Measurements on SmFeO3 (Pnma) find a = 5.592, b = 7.706, c = 5.398 Å (diffraction, on the paper's own axes). With vdW-DF-cx, we obtain for orthoferrite SmFeO3 [Pnma] a cell parameter a of 5.640 Å, a lattice constant b of 7.634 Å and a c of 5.331 Å. With RPBE, we obtain for Au3Y [Pmmn] a cell parameter a of 5.092 Å, a lattice constant b of 6.328 Å and a c of 5.186 Å. As measured, GdC2 (I4/mmm) has a = 3.718, c = 6.275 Å (α, tetragonal CaC2 type). Calculations on tetragonal gadolinium dicarbide with DFT-PBEsol yield a cell parameter a of 3.672 Å and a c of 6.212 Å. Measurements on Ta2Al (P42/mnm) find a = 9.828, c = 5.232 Å (Nb2Al type). Calculations on σ-Ta2Al [P42/mnm] with AM05 yield a cell parameter a of 9.841 Å and a c of 5.156 Å. Experiment gives InLi (Fd-3m) a = 6.786 Å. With r²SCAN0, we obtain for B32 InLi a cell parameter a of 6.776 Å. Measurements on AgInTe2 (I-42d) find a = 6.406 Å (chalcopyrite). With optB88-vdW, we obtain for chalcopyrite silver indium telluride a cell parameter a of 6.551 Å and a c of 12.944 Å. Calculations on Pb2O3 [P21/c] with DFT (r2SCAN) yield a cell parameter a of 7.603 Å, a lattice constant b of 5.678 Å, a c of 7.883 Å and a β of 113.00 degrees. In experiments on Cr2GeC (P63/mmc), a = 2.954, c = 12.08 Å (MAX phase). With BLYP, we obtain for chromium germanium carbide MAX phase a cell parameter a of 3.013 Å and a c of 12.088 Å.